Benchmark for K2B12F12·2H2O (P21/c)

Volume. Calculations give 11.5 Å³/atom with r2SCAN. In the lab it is 11.50 Å³/atom (110 K, diffraction).